First-principles data

Q: What does r²SCAN+rVV10 give for C26H32B2N2P2 (space group P-1)?
A: The volume per atom is 9.6 Å³/atom.

Q: What does r2SCAN give for AgF (space group P63/mmc)?
A: The volume per atom is 17.8 Å³/atom.
Experimentally, AgF (Fm-3m) has a volume of 14.89 Å³/atom (diffraction).

Q: What does r²SCAN+rVV10 give for CsPbAlSe3 (space group Cmcm)?
A: The volume per atom is 32.7 Å³/atom.

Task: estimate the r2SCAN result for NaBi3V2O10 (space group P1).
Answer: volume per atom 15.0 Å³/atom
When NaBi3V2O10 (P1) is measured, the volume is 14.93 Å³/atom (diffraction).

Q: What does r²SCAN+U give for AgMn7O12 (space group Im-3)?
A: The volume per atom is 9.9 Å³/atom.

Task: estimate the r²SCAN+rVV10 result for K8OI3Cl3 (space group R-3m).
Answer: volume per atom 37.2 Å³/atom

Task: estimate the r2SCAN result for Pt5Au3 (space group Cmmm).
Answer: volume per atom 16.1 Å³/atom

Task: estimate the r2SCAN result for CaIrPN (space group P4/nmm).
Answer: volume per atom 15.1 Å³/atom

Q: What does r2SCAN give for RhPd (space group P3m1)?
A: The volume per atom is 14.3 Å³/atom.

Q: What does r2SCAN give for Y6Ag2Zn (space group Immm)?
A: The volume per atom is 27.2 Å³/atom.

Q: What does r2SCAN give for MnFe4 (space group I4/m)?
A: The volume per atom is 12.4 Å³/atom.

Q: What does r²SCAN+rVV10 give for CsRbGeSe2S (space group C2/m)?
A: The volume per atom is 33.7 Å³/atom.

Task: estimate the r2SCAN result for SrNiRhGe2 (space group I-4m2).
Answer: volume per atom 18.5 Å³/atom

Q: What does r2SCAN give for HfCo4Ni (space group F-43m)?
A: The volume per atom is 12.4 Å³/atom.

Task: estimate the r2SCAN result for Ca2BiPdO6 (space group P21/c).
Answer: volume per atom 12.8 Å³/atom

Q: What does r2SCAN give for SrCeF6 (space group Fm-3m)?
A: The volume per atom is 24.1 Å³/atom.

Task: estimate the r2SCAN result for Ba4PaPu3O12 (space group C2/m).
Answer: volume per atom 17.2 Å³/atom

Q: What does r2SCAN give for SrPd2AlSn (space group P4/nmm)?
A: The volume per atom is 21.7 Å³/atom.

Q: What does r²SCAN+U give for Sr2GdWO6 (space group C2/m)?
A: The volume per atom is 14.3 Å³/atom.

Q: What does r²SCAN+rVV10 give for Ba5Sb3Cl (space group P63/mcm)?
A: The volume per atom is 37.9 Å³/atom.

Q: What does r2SCAN give for Li3HoEr2Se6 (space group C2/m)?
A: The volume per atom is 22.7 Å³/atom.

Q: What does r²SCAN+U give for Li3Cu4FeO8 (space group C2/m)?
A: The volume per atom is 9.0 Å³/atom.

Task: estimate the r2SCAN result for AcB3O6 (space group Ibam).
Answer: volume per atom 11.5 Å³/atom

Task: estimate the r2SCAN result for Sc3Rh4 (space group R-3).
Answer: volume per atom 16.0 Å³/atom